Computed values

We ran PBEsol on TiNiSi2 (P4/mmm) (+1.5% biaxial strain in the (110) plane) and found that its a-axis lattice constant is 3.780 Å, its unit-cell edge length c is 3.549 Å, its theoretical density is 5.331 g/cm3, its mean nearest-neighbour (NN) spacing is 2.592 Å, its shortest Si nearest-neighbour distance is 2.592 Å and its maximum distance from Si to its first-shell neighbors is 2.706 Å.
When wurtzite AlP (P63mc) is calculated with r2SCAN (remark: doubtful: it includes the strain energy of another functional's geometry), the E_f is -0.7 eV atom⁻¹. As measured, AlP (F-43m) has a formation enthalpy of -164.5 kJ/mol, or -0.8525 eV/atom (298 K, relative to white phosphorus).
When Fe (Im-3m) is calculated with PBE, the V/N is 11 Å3/atom. When Fe (Im-3m) is measured, the volume is 11.84 Å³/atom (diffraction).
We ran PBEsol on FeVO4 (F222) (remark: doubtful: it includes the strain energy of another functional's geometry) and found that its E_f is -1.9 eV atom⁻¹. Experimentally, FeVO4 (P-1) has a formation enthalpy of -277.72 kcal/mol, or -2.0072 eV/atom (298 K).
When Pd2Si (Fm-3m) is calculated with PET-OMat-S (machine-learned potential), the polycrystalline shear modulus in the Voigt-Reuss-Hill approximation is 34.99 GPa, the VRH Young's modulus is 97.71 GPa, the single-crystal elastic constant C11 is 194.7 GPa, the single-crystal elastic constant C12 is 137.9 GPa, the single-crystal elastic constant C44 is 40.24 GPa and the Poisson's ratio from the Hill-averaged bulk and shear moduli is 0.396.
When CoTa2O6 (C2/m) is calculated with CHGNet 0.3.0 (machine-learned potential), the V/N is 13 Å3/atom. As measured, CoTa2O6 (P42/mnm) has a volume of 11.43 Å³/atom (diffraction).
We ran SevenNet-0 (machine-learned potential) on In2TeN (R-3m) and found that its V/N is 21 Å3/atom.
When AlB6N7 (Fmm2) (at 1 GPa) is calculated with PET-MAD-S 1.6+D3(BJ) (machine-learned potential), the V/N is 9 Å3/atom.
When dyscrasite (Ag3Sb) (Pmm2) is calculated with r2SCAN, the maximum distance from Ag to its first-shell neighbors is 3.206 Å.
We ran PBEsol on Li4WO4 (I4/m) (-1.5% uniaxial strain along [100]) and found that its unit-cell edge length c is 3.246 Å, its theoretical density is 4.939 g/cm3, its mean nearest-neighbour (NN) spacing is 1.904 Å, its shortest Li nearest-neighbour distance is 1.898 Å and its maximum distance from Li to its first-shell neighbors is 2.053 Å.
We ran MACE-MPA-0+D3(BJ) (machine-learned potential) on Cs2SeBr6 (Fm-3m) and found that its V/N is 35 Å3/atom.
We ran PBEsol on 8H-SiC (P63mc) (+3% biaxial strain in the (10-10) plane) and found that its unit-cell edge length c is 20.75 Å, its theoretical density is 3.061 g/cm3, its mean nearest-neighbour (NN) spacing is 1.896 Å, its shortest Si nearest-neighbour distance is 1.896 Å, its maximum distance from Si to its first-shell neighbors is 1.944 Å and its lattice strain Δd/d0 of the (10-10) planes is -0.955 %. When unstrained SiC (8H, P63mc) is measured, a = 3.079, c = 20.147 Å (300 K). When unstrained SiC (phase not stated) is measured, the density is 3.2 g/cm³ (fiber).
We ran RPBE on Sr2GaTaO6 (P4/mbm) and found that its computed bandgap is 1.8 eV.
We ran WC on PdRh3 (Pm-3m) and found that its V/N is 14 Å3/atom.
We ran WC on NbO2 (C2/m) (+2.4% biaxial strain in the (100) plane) and found that its DOS within ~0.4 eV of EF is 0.303 states/eV per atom.
We ran PBE on Nb3Mo (Fm-3m) and found that its bulk modulus K is 193 GPa. Experimentally, Nb0.75Mo0.25 (alloy, Im-3m) has a bulk modulus of 188.8 GPa (298 K, ultrasonic pulse superposition).